First-principles data

## titanium palladium silicide TiPdSi$_2$ in P2$_1$/m
PET-OMat-S (machine-learned potential) results
volume: 15 Å³ per atom

## YNbO4 in P2/c, W substituting for Nb, 1 in 4
DFT (PBEsol) results
lattice constant a: 5.093 Å
lattice constant b: 5.412 Å
lattice constant c: 5.272 Å
mean distance from the doped site to its 4 nearest neighbours: 1.906 Å
change in volume per atom: 0.142 %

## intermetallic Zr$_2$Fe (101) in I4/mcm, d$_{slab}$ = 6.3 Å
r2SCAN meta-GGA results
density of states within about 0.2 eV of the Fermi level: 1.206 states/eV per atom

## B2 ruthenium aluminide
DFT (PBEsol) results
lattice constant a: 2.976 Å
density: 8.065 g/cm³
mean distance to the nearest neighbour: 2.578 Å
mean distance from Ru to its 8 nearest neighbours: 2.578 Å
experiment: a = 2.992 Å (diffraction), density 7.95 g/cm³ (B2)

## InAlO3 in R3c
DFT (PBE) results
lowest optical phonon at the zone centre (negative if imaginary): 140.6 cm⁻¹
mean electronic relative permittivity: 4.227

## tantalum niobium nitride TaNbN$_2$ in P$\bar{6}$, C incorporated on the N sublattice ($\mathrm{C_{N}}$), 1 out of 18
rev-vdW-DF2 results
density of states within about 0.4 eV of the Fermi level: 0.100 states/eV per atom

## cadmium indium gallium selenide CdInGaSe$_4$ in I$\bar{4}$
DFT (PBE) results
volume: 28 Å³ per atom

## lanthanum scandium niobium oxide LaScNb$_2$O$_8$ in Cm
SevenNet-l3i5 (machine-learned potential) results
formation energy: -3.0 eV per atom

## strontium lanthanum silicide Sr$_3$LaSi$_8$ in R32, Ga incorporated on the Si sublattice ($\mathrm{Ga_{Si}}$) (site 1 of 2), 1 out of 16
optB88-vdW results
remark: doubtful: it includes the strain energy of another functional's geometry
substitution energy: -0.3 eV

## magnesium zinc cadmium selenide Mg$_5$ZnCdSe$_7$ in Imm2, neutral vacancy on the Se sublattice ($\mathrm{V_{Se}}$) (site 2 of 7), 28-atom cell, chemical potentials of the pure elements
DFT-LDA results
formation energy: 2.8 eV

## As2 Ga1 In2 Sb1 in P3m1
PET-OMat-S (machine-learned potential) results
volume: 30 Å³ per atom

## L12 PdAu$_3$ in Pm$\bar{3}$m, neutral native Pd interstitial ($\mathrm{Pd_{i}}$), 32 atoms per supercell
RPBE results
density of states within about 0.4 eV of the Fermi level: 0.376 states/eV per atom

## Rb3KH2F2 in I4/mmm, neutral Rb vacancy (next to 4 F and 2 H), 32-atom cell
r2SCAN+D3(BJ)-ATM results
remark: doubtful: the moment doesn't fit the electron count, so bands are partly filled on this k-mesh
net spin moment of the cell: 0.852 μB
largest spin moment on one atom: 0.175 μB

## titanium tantalum germanide TiTaGe$_2$ in Amm2, (010) surface, d$_{slab}$ = 4.5 Å
r2SCAN meta-GGA results
remark: doubtful: it includes the strain energy of another functional's geometry
surface energy: 1.7 J/m²

## intermetallic K$_2$CdZnBi$_2$ (11$\bar{2}$0) in P$\bar{6}$m2, d$_{slab}$ = 9.6 Å
HSE06 hybrid DFT results
ionization energy: 4.2 eV

## indium phosphide
r2SCAN meta-GGA results
remark: doubtful: it includes the strain energy of another functional's geometry
formation energy: -0.4 eV per atom
experiment: formation enthalpy -75 kJ/mol (298 K, thermochemical tables)